Compound & Symmetry & Case & Theory & Remark & Result & experiment \\
\hline
BaYF$_5$ & P4/mmm, No. 123 & neutral barium vacancy, 28-atom cell & SOGGA & - & net magnetic moment of the simulation cell (spin only) 2 Bohr magnetons; max. atomic spin moment m$_s$ 0.262 Bohr magnetons & - \\
VIr$_2$Co & P4/mmm, No. 123 & neutral iridium vacancy, 32-atom cell, from the pure elements & PBEsol & - & ΔE$_f$ 3.1 eV & - \\
ZrSnTe$_4$ & Cmc2$_1$, No. 36 & - & mBEEF & doubtful: it includes the strain energy of another functional's geometry & formation energy from the elements -0.6 eV atom⁻¹ & - \\
Ca$_4$Pd$_2$Au & R$\bar{3}$m, No. 166 & - & PBEsol & - & lowest q = 0 optical phonon frequency ν$_{opt}$ (minus sign if imaginary) 55.78 cm⁻¹ & - \\
HfMoPt$_4$Si$_6$ & Pm, No. 6 & - & r²SCAN & - & length of lattice vector a 5.530 Å; cell parameter along the b axis 3.541 Å; lattice constant c 9.405 Å & - \\
InGaAlN$_3$ & P6$_3$mc, No. 186 & lead-on-indium substitution, 1 in 8 & r²SCAN+rVV10 & - & substitution energy 2.7 eV & - \\
NbNiTe$_5$ & Cmcm, No. 63 & 2D sheet, 2 layers & rVV10 & - & cleavage energy 0.5 J m-2 & - \\
Mo$_2$TiSe$_3$Te$_3$ & Cm, No. 8 & - & r²SCAN+rVV10 & - & formation energy from the elements -0.6 eV atom⁻¹ & - \\
ordered In$_{0.6}$Ga$_{0.4}$Te & I4/mmm, No. 139 & - & r²SCAN & - & mean atomic volume 28 Å³/atom & - \\
ordered In$_{0.625}$Ga$_{0.375}$N & Pm, No. 6 & neutral indium vacancy (site 2 of 5), 32-atom cell & DD-r²SCANH & - & theoretical widest gap in the density of states around E$_F$ 1.339 eV; theoretical energy gap between occupied and unoccupied states 1.339 eV; net magnetic moment of the simulation cell (spin only) 3 Bohr magnetons; max. atomic spin moment m$_s$ 0.734 Bohr magnetons & - \\
BaS & P6$_3$/mmc, No. 194 & - & HSE06 & - & length of lattice vector a 4.394 Å; lattice constant c 7.730 Å; volumetric mass density 4.352 g/cm3; average distance from each atom to its closest neighbor 3.189 Å; mean nearest-neighbour (NN) distance of sulfur for a coordination number of 6 3.189 Å & BaS (phase not stated): density = 4.25 g/cm³ (cubic) \\
(010) ordered Cd$_{0.8}$Hg$_{0.2}$S$_{0.8}$Se$_{0.2}$ surface & Cm, No. 8 & 4.2 Å film & PBEsol & - & ionization potential (IP) 5.8 eV & - \\
PtCu$_3$Al & R3m, No. 160 & neutral copper vacancy (next to 3 Al and 9 Cu), 35-atom cell, from the pure elements & PET-OMat-S (machine-learned potential) & - & ΔE$_f$ 1.2 eV & - \\
KBrF$_6$ & R$\bar{3}$m, No. 166 & - & PET-OMAD-S+D3(BJ) (machine-learned potential) & - & mean atomic volume 15 Å³/atom & - \\
(0001) PuCl$_3$ surface & P6$_3$/m, No. 176 & 4.2 Å film & r²SCAN & doubtful: it includes the strain energy of another functional's geometry & surface energy per unit area 0.1 J m-2 & - \\
BaGaAlTe4 & P4/nbm & (100) surface, 8.4 Å film & BEEF-vdW & - & ionization potential (IP) 5.7 eV & - \\
(110) RuCoGa$_2$ surface & Fm$\bar{3}$m, No. 225 & 4.1 Å film & PBEsol+SOC & doubtful: it includes the strain energy of another functional's geometry & surface energy per unit area 2.0 J m-2 & - \\
(110) La$_2$Si$_2$O$_7$ surface & C2/m, No. 12 & 5.7 Å film & SevenNet-l3i5+D3(BJ) (machine-learned potential) & - & surface energy per unit area 1.0 J m-2 & - \\
(10$\bar{1}$0) Sc$_2$SiTe surface & R$\bar{3}$m, No. 166 & 3.4 Å film & PBEsol & - & average DOS within approximately ±0.2 eV of the Fermi level 0.623 states/eV per atom & - \\
In2AlN2As & Imm2 & neutral Al vacancy, 30-atom cell & HSE06 & - & average DOS within approximately ±0.4 eV of the Fermi level 0.094 states/eV per atom & - \\
YFBr$_2$ & Immm, No. 71 & 2D sheet, 4 layers & rev-vdW-DF2 & - & electron affinity 4.1 eV & - \\
Rb4SSe & R-3m & (11-20) surface, 11.0 Å film & TASK & - & ionization potential (IP) 3.1 eV & - \\
Sc5Sb3S & P-31m & Cl substituting for S, 1 in 6 & HSE06 & - & substitution energy 1.0 eV & - \\
(010) CoCu$_2$Al surface & C2/m, No. 12 & 5.4 Å film & HSE06 & - & work function 4.1 eV & - \\
TaNbC2 & I41/amd & (001) surface, 8.9 Å film & r²SCAN & - & work function 3.5 eV & - \\
TiSSe & Cmc2$_1$, No. 36 & - & vdW-DF-C09 & - & theoretical E$_g$ 0.0 eV & - \\
sillimanite (Al$_2$SiO$_5$) & - & iron-on-aluminum substitution (6-fold site), 1 in 8 & mBJ & - & theoretical widest gap in the density of states around E$_F$ 2.125 eV; theoretical energy gap between occupied and unoccupied states 2.125 eV & undoped Al2SiO5 (Pnma): band gap = 9.1 eV (single crystal, XPS valence edge plus core-level electron energy loss onset) \\
(100) ZrWCoSi$_2$ surface & I$\bar{4}$m2, No. 119 & 7.5 Å film & HSE06 & doubtful: it includes the strain energy of another functional's geometry & surface energy per unit area 2.4 J m-2 & - \\
double perovskite Ba$_2$YSbO$_6$ & Fm$\bar{3}$m, No. 225 & tin-on-antimony substitution, 1 in 4 & PBEsol & doubtful & net magnetic moment of the simulation cell (spin only) 0.284 Bohr magnetons; max. atomic spin moment m$_s$ 0.025 Bohr magnetons & - \\
SrCaAg & I4mm & (110) surface, 10.7 Å film & PET-OMat-S (machine-learned potential) & - & surface energy per unit area 0.4 J m-2 & - \\
Mg2Ga2S5 & P-3m1 & - & rVV10 & - & theoretical widest gap in the density of states around E$_F$ 1.018 eV; theoretical energy gap between occupied and unoccupied states 1.018 eV & - \\
(100) FePt$_2$Ni surface & I$\bar{4}$m2, No. 119 & 9.3 Å film & HSE06 & - & average DOS within approximately ±0.2 eV of the Fermi level 0.316 states/eV per atom; spin polarisation in the vicinity of the Fermi level -22.26 %; max. atomic spin moment m$_s$ 3.683 Bohr magnetons & - \\